Within r2SCAN+D3(BJ), p-chloranil (C$_{6}$Cl$_{4}$O$_{2}$) (at a pressure of 3 GPa) is found to have a length of lattice vector a of 8.173 angstrom, a b-axis lattice constant of 5.207 angstrom, a c of 8.444 angstrom, a density ρ of 2.365 g/cm3, a mean distance to the closest neighbouring atom of 1.415 angstrom and a min. C–1NN distance of 1.212 angstrom. Experiment gives C6Cl4O2 (P21/c) a = 8.575, b = 5.69, c = 8.7 Å (single crystal, 100 K, single-crystal X-ray diffraction, on the paper's own axes).
Within DFT-r2SCAN, In2Sn7 (P-31m) is found to have a length of lattice vector a of 5.790 angstrom, a c of 8.450 angstrom, a density ρ of 7.178 g/cm3, a mean distance to the closest neighbouring atom of 3.333 angstrom, a min. In–1NN distance of 3.343 angstrom and a maximum first-shell In–neighbour separation r$_{max}$ of 3.447 angstrom.
La$_{4}$PSe$_{3}$ (I4/mmm) (+1.5% (001) biaxial strain) was studied in DFT-r2SCAN, where its length of lattice vector a equals 6.185 angstrom, its c equals 12.15 angstrom, its density ρ equals 5.884 g/cm3, its mean distance to the closest neighbouring atom equals 3.003 angstrom, its min. Se–1NN distance equals 3.038 angstrom and its maximum first-shell Se–neighbour separation r$_{max}$ equals 3.150 angstrom.
Within r2SCAN+D3(BJ), Ca$_{3}$Fe$_{2}$O$_{5}$Br$_{2}$ (I4/mmm) (-4.5% (001) biaxial strain) is found to have a length of lattice vector a of 3.682 angstrom, a c of 26.29 angstrom, a density ρ of 4.396 g/cm3, a mean distance to the closest neighbouring atom of 2.200 angstrom, a min. O–1NN distance of 1.858 angstrom and a maximum first-shell O–neighbour separation r$_{max}$ of 1.939 angstrom.
Within DFT-HSE06, ordered SnS$_{0.2}$Se$_{0.6}$Te$_{0.2}$ (I4mm) (uniaxial strain ∥ [001]: +2%) is found to have a length of lattice vector a of 4.270 angstrom, a c of 31.30 angstrom, a density ρ of 5.762 g/cm3, a mean distance to the closest neighbouring atom of 2.827 angstrom, a min. Te–1NN distance of 3.063 angstrom and a maximum first-shell Te–neighbour separation r$_{max}$ of 3.456 angstrom.
Within DFT-HSE06, Ba$_{4}$Sr$_{3}$MgGe$_{4}$ (Pm) (+0.75% (001) biaxial strain) is found to have a length of lattice vector a of 8.580 angstrom, a b-axis lattice constant of 5.164 angstrom, a c of 9.475 angstrom, a density ρ of 4.460 g/cm3, a mean distance to the closest neighbouring atom of 3.230 angstrom and a min. Ge–1NN distance of 2.924 angstrom.
ordered HfSSe$_{0.5}$Te$_{0.5}$ (Cm) was studied in r2SCAN+D3(BJ), where its length of lattice vector a equals 14.00 angstrom, its b-axis lattice constant equals 3.740 angstrom, its c equals 6.449 angstrom, its density ρ equals 6.824 g/cm3, its mean distance to the closest neighbouring atom equals 2.606 angstrom and its conventional-cell β equals 115.2 deg.
Within DFT-HSE06, Cs$_{2}$SCl$_{2}$Br$_{4}$ (I4/mmm) is found to have a length of lattice vector a of 7.556 angstrom, a c of 10.97 angstrom, a density ρ of 3.651 g/cm3 and a mean distance to the closest neighbouring atom of 2.719 angstrom.
MoPt$_{2}$ (Immm) (-2% (010) biaxial strain) was studied in DFT-r2SCAN, where its length of lattice vector a equals 2.702 angstrom, its b-axis lattice constant equals 4.036 angstrom, its c equals 8.141 angstrom, its density ρ equals 18.19 g/cm3, its mean distance to the closest neighbouring atom equals 2.684 angstrom and its min. Mo–1NN distance equals 2.702 angstrom. Experimentally, MoPt2 (Immm) has a = 2.765, b = 3.938, c = 8.296 Å (diffraction, on the paper's own axes).
Within DFT-HSE06, CdZn3O4 (P-4m2) (-1.5% biaxial strain in the (001) plane) is found to have a length of lattice vector a of 3.265 angstrom, a c of 9.696 angstrom, a density ρ of 5.984 g/cm3, a mean distance to the closest neighbouring atom of 2.011 angstrom, a min. O–1NN distance of 1.987 angstrom and a maximum first-shell O–neighbour separation r$_{max}$ of 2.184 angstrom.
Within DFT-r2SCAN, ordered Mg$_{3}$Ga$_{0.5}$Al$_{0.5}$ (P4/mmm) is found to have a length of lattice vector a of 4.328 angstrom, a c of 8.652 angstrom, a density ρ of 2.485 g/cm3 and a mean distance to the closest neighbouring atom of 3.053 angstrom.
Within r2SCAN+D3(BJ), AlGaPbBr6 (R3) is found to have a length of lattice vector a of 6.847 angstrom, a c of 22.26 angstrom, a density ρ of 4.318 g/cm3, a mean distance to the closest neighbouring atom of 2.449 angstrom, a min. Al–1NN distance of 2.325 angstrom and a maximum first-shell Al–neighbour separation r$_{max}$ of 2.435 angstrom.
Within DFT-HSE06, ordered Ba$_{1.5}$Sr$_{0.5}$MgSi$_{2}$O$_{7}$ (Cm) (uniaxial strain ∥ [010]: +1%) is found to have a length of lattice vector a of 11.47 angstrom, a b-axis lattice constant of 11.73 angstrom, a c of 5.335 angstrom, a density ρ of 4.092 g/cm3, a mean distance to the closest neighbouring atom of 1.822 angstrom and a min. Ba–1NN distance of 2.646 angstrom.
Within r2SCAN+rVV10, Cr$_{2}$OSBr$_{2}$ (Pmmn) (at a pressure of 1 GPa) is found to have a length of lattice vector a of 3.368 angstrom, a b-axis lattice constant of 4.435 angstrom, a c of 15.70 angstrom, a density ρ of 4.417 g/cm3 and a mean distance to the closest neighbouring atom of 2.276 angstrom.
Within DFT-r2SCAN, Ba$_{2}$MnO$_{3}$ (P-3m1) is found to have a length of lattice vector a of 3.649 angstrom, a c of 8.953 angstrom, a density ρ of 6.075 g/cm3 and a mean distance to the closest neighbouring atom of 2.538 angstrom.
h-boron nitride (P6$_{3}$/mmc) (uniaxial strain ∥ [1-100]: -2.4%) was studied in r2SCAN+rVV10, where its length of lattice vector a equals 2.460 angstrom, its c equals 6.515 angstrom, its density ρ equals 2.378 g/cm3, its mean distance to the closest neighbouring atom equals 1.419 angstrom, its min. N–1NN distance equals 1.419 angstrom and its maximum first-shell N–neighbour separation r$_{max}$ equals 1.437 angstrom. Experiment gives unstrained BN (P63/mmc) a = 2.504, c = 6.66 Å. Experiment gives unstrained BN (hexagonal, P63/mmc) a density of 2.27 g/cm³ (ceramic, sintered).
Fe$_{5}$Sn (P-3m1) (-4.5% (0001) biaxial strain) was studied in DFT-PBEsol, where its length of lattice vector a equals 3.901 angstrom, its c equals 5.383 angstrom, its density ρ equals 9.313 g/cm3, its mean distance to the closest neighbouring atom equals 2.392 angstrom, its min. Fe–1NN distance equals 2.352 angstrom and its maximum first-shell Fe–neighbour separation r$_{max}$ equals 2.978 angstrom.
MnIr$_{3}$O$_{8}$ (R-3m) was studied in rev-vdW-DF2, where its length of lattice vector a equals 6.169 angstrom, its c equals 12.80 angstrom, its density ρ equals 8.970 g/cm3, its mean distance to the closest neighbouring atom equals 1.978 angstrom, its min. Ir–1NN distance equals 2.006 angstrom and its maximum first-shell Ir–neighbour separation r$_{max}$ equals 2.026 angstrom.
L12 AuCu$_{3}$ was studied in DFT-PBEsol, where its length of lattice vector a equals 3.731 angstrom, its density ρ equals 12.39 g/cm3 and its mean distance to the closest neighbouring atom equals 2.638 angstrom. In experiments on AuCu3 (Pm-3m), a = 3.754 Å (ordered, chemically ordered, synchrotron powder XRD).
Mg$_{4}$NiPtS$_{8}$ (C2/m) (uniaxial strain ∥ [100]: -0.8%) was studied in DFT-r2SCAN, where its length of lattice vector a equals 12.58 angstrom, its b-axis lattice constant equals 7.142 angstrom, its c equals 7.300 angstrom, its density ρ equals 3.730 g/cm3, its mean distance to the closest neighbouring atom equals 2.370 angstrom and its min. S–1NN distance equals 2.295 angstrom.
Within rVV10, RbTaH6 (Cmme) (at 2.5 GPa) is found to have a length of lattice vector a of 6.493 angstrom, a b-axis lattice constant of 8.014 angstrom, a c of 6.854 angstrom, a density ρ of 5.074 g/cm3, a mean distance to the closest neighbouring atom of 1.992 angstrom and a first-shell ⟨d⟩ at the H site of 2.037 angstrom.
MoCo$_{3}$Si$_{4}$ (R3) was studied in DFT-r2SCAN, where its length of lattice vector a equals 6.376 angstrom, its c equals 8.015 angstrom, its density ρ equals 6.798 g/cm3, its mean distance to the closest neighbouring atom equals 2.309 angstrom, its min. Co–1NN distance equals 2.293 angstrom and its maximum first-shell Co–neighbour separation r$_{max}$ equals 2.861 angstrom.
Y$_{6}$WS$_{12}$ (R-3) (-1.6% (0001) biaxial strain) was studied in DFT-HSE06, where its length of lattice vector a equals 11.46 angstrom, its c equals 11.42 angstrom, its density ρ equals 4.229 g/cm3, its mean distance to the closest neighbouring atom equals 2.530 angstrom, its min. Y–1NN distance equals 2.620 angstrom and its maximum first-shell Y–neighbour separation r$_{max}$ equals 3.014 angstrom.
nickel dioxide (P6$_{3}$mc) was studied in r2SCAN+D3(BJ), where its length of lattice vector a equals 2.774 angstrom, its density ρ equals 5.146 g/cm3 and its mean distance to the closest neighbouring atom equals 1.856 angstrom.
Within DFT-PBEsol, Co$_{2}$NiSi$_{2}$ (P3m1) is found to have a length of lattice vector a of 3.557 angstrom, a c of 11.24 angstrom, a density ρ of 6.274 g/cm3 and a mean distance to the closest neighbouring atom of 2.281 angstrom.
Fe6Cu3PdNi2 (P4/mmm) was studied in DFT-PBEsol, where its length of lattice vector a equals 2.528 angstrom, its c equals 21.58 angstrom, its density ρ equals 9.026 g/cm3 and its mean distance to the closest neighbouring atom equals 2.503 angstrom.
Within HSE06+D3, AuS2Cl (C2221) (-1% uniaxial strain along [100]) is found to have a length of lattice vector a of 8.131 angstrom, a b-axis lattice constant of 10.97 angstrom, a c of 4.504 angstrom, a density ρ of 4.904 g/cm3, a mean distance to the closest neighbouring atom of 2.152 angstrom and a min. Au–1NN distance of 2.331 angstrom.
Within DFT-r2SCAN, ordered Hf$_{0.5}$Ti$_{0.5}$ZrO (P1) (at a pressure of 1.5 GPa) is found to have a length of lattice vector a of 5.994 angstrom, a b-axis lattice constant of 5.996 angstrom, a c of 6.349 angstrom, a density ρ of 8.242 g/cm3, a mean distance to the closest neighbouring atom of 2.231 angstrom and a min. Zr–1NN distance of 2.248 angstrom.
Within DFT-HSE06, Sr$_{2}$Cu$_{2}$MgO$_{2}$Se$_{2}$ (I4/mmm) (at a pressure of 4 GPa) is found to have a length of lattice vector a of 4.024 angstrom, a c of 17.91 angstrom, a density ρ of 5.916 g/cm3, a mean distance to the closest neighbouring atom of 2.348 angstrom, a min. Mg–1NN distance of 2.012 angstrom and a maximum first-shell Mg–neighbour separation r$_{max}$ of 2.012 angstrom.
8H-zinc sulphide (+2.4% (11-20) biaxial strain) was studied in DFT-HSE06, where its length of lattice vector a equals 3.887 angstrom, its c equals 25.66 angstrom, its density ρ equals 3.937 g/cm3, its mean distance to the closest neighbouring atom equals 2.364 angstrom, its min. Zn–1NN distance equals 2.363 angstrom and its maximum first-shell Zn–neighbour separation r$_{max}$ equals 2.389 angstrom. When unstrained ZnS (8H, P63mc) is measured, a = 3.82, c = 24.96 Å. When unstrained ZnS (wurtzite 2H, P63mc) is measured, the density is 4.09 g/cm³ (X-ray density).
Within DFT-r2SCAN, LuNbSe$_{4}$ (C2/c) is found to have a length of lattice vector a of 8.077 angstrom, a b-axis lattice constant of 14.02 angstrom, a c of 6.410 angstrom, a density ρ of 6.669 g/cm3, a mean distance to the closest neighbouring atom of 2.569 angstrom and a conventional-cell β of 126.8 deg.
Within DFT-r2SCAN, NiAs-type IrSn is found to have a length of lattice vector a of 3.994 angstrom, a c of 5.642 angstrom, a density ρ of 13.25 g/cm3, a mean distance to the closest neighbouring atom of 2.703 angstrom, a min. Ir–1NN distance of 2.703 angstrom and a maximum first-shell Ir–neighbour separation r$_{max}$ of 2.821 angstrom. Measurements on it find a = 3.988, c = 5.567 Å (NiAs type, 298 K).